DFT results

With PBEsol+DMFT, we obtain for Ta2CrIr [#123] (at a pressure of 4 GPa) a theoretical band gap of 0.0 eV.
Calculations on Sn3NO4F3 [R3] with DFT (r2SCAN) (remark: doubtful: two programs disagree under PBEsol) yield a volume of 17 Å³/atom.
With r²SCAN+rVV10, we obtain for SnSiP2 [#8] a volume of 24 Å³/atom.
Calculations on TaGaAs [#129] with DFT (r2SCAN) yield a lattice constant a of 3.543 Å, a lattice constant c of 8.061 Å, a density of 10.68 g/cm³ and a mean distance to the nearest neighbour of 2.620 Å.
With HLE16, we obtain for Li2MgHfSe4 [#10] a hole mass (harmonic mean over directions) of 0.573 m_e.
Calculations on Ti3Ag [#223] ((001) biaxial strain, ε = -3%) with hybrid DFT (HSE06) yield a lowest optical phonon at the zone centre (negative if imaginary) of 123.0 cm⁻¹.
With r²SCAN+rVV10, we obtain for TaMnTe4 [#10] a volume of 28 Å³/atom.
With evGW0@r²SCAN, we obtain for Ag2CdSnSTe3 [Cm] a theoretical smallest direct gap of 0.486 eV.
With DFT-PBEsol, we obtain for Si5GeSn4 [R3m] (at 1 GPa) (remark: without LO-TO splitting) a highest zone-center phonon frequency of 458 cm-1.
Calculations on RhIn2 [#225] with DFT-PBEsol yield an elastic constant C44 of 31.74 GPa, a Drude plasma energy (mean over directions) of 7.134 eV, a resistivity times mean free path, ρλ (mean over directions) of 8.906 10⁻¹⁶ Ω m², a Poisson's ratio (Hill average) of 0.367, a longitudinal speed of sound in a polycrystal of 4.114 km/s and a transverse speed of sound in a polycrystal of 1.884 km/s.
With DFT (r2SCAN), we obtain for Ba2Rh2Si3Ge3 [#5] (-1.5% uniaxial deformation along [001]) a theoretical band gap of 0.0 eV.
Calculations on tungsten diboride [#59] with PET-OMAD-S (machine-learned potential) yield a bulk modulus of 291 GPa. In experiments on WB2 (P63/mmc), the bulk modulus is 349 GPa (powder, ultrasonic).
With MACE-MPA-0 (machine-learned potential), we obtain for YPdAl5 [P4/mmm] an elastic constant C44 of 69.72 GPa, a Poisson's ratio (Hill average) of 0.204, a longitudinal speed of sound in a polycrystal of 6.505 km/s, a transverse speed of sound in a polycrystal of 3.966 km/s and an elastic Debye temperature of 494.2 K.
Calculations on AcZn2PAs3N [#8] with EV93 (remark: doubtful) yield a mean electron effective mass of 0.15 m_e.
Calculations on GeSi3 [Pmmn] (+3% biaxial strain in the (001) plane, other dimensions held) with DFT-PBEsol yield an energy relative to the unstrained cell of 22.20 meV/atom and a mean in-plane stress, positive in tension of 5.394 GPa.
With rMS-RPBEl, we obtain for V3Ru [#223] a formation energy of -0.3 eV/atom.